First-principles data

Calculations on monoclinic AcK2S4Sb in P2/m with r2SCAN yield an atomic volume of 28.7 Å^3/atom.
With HSE06, we obtain for cubic O7Sc2Zr2 in Fd-3m an atomic volume of 12.0 Å^3/atom.
With r2SCAN, we obtain for monoclinic CoCrMn2Ta2 in C2/m (remark: doubtful: the cells may be in different spin or electronic states, so their differences needn't come from the stated change) an atomic volume of 12.9 Å^3/atom.
Calculations on tetragonal La2MgO6Si in I4/m (biaxial ε∥ = +2.4%, (001) plane) with PBEsol yield an atomic volume of 11.3 Å^3/atom.
Calculations on orthorhombic AlInO3 in Cmc2_1 with rVV10 yield an atomic volume of 12.6 Å^3/atom.
Measurements on CaO (Fm-3m) find a volume of 13.97 Å³/atom (293 K, diffraction). Calculations on B3 CaO with rigid-ion Morse (force field) yield an atomic volume of 18.6 Å^3/atom.
With HSEsol, we obtain for BaCa4Cd in P4/mmm (+1.5% biaxial strain in the (001) plane) an atomic volume of 40.6 Å^3/atom.
With WC, we obtain for monoclinic MgSe6Zn5 in Cm an atomic volume of 23.6 Å^3/atom.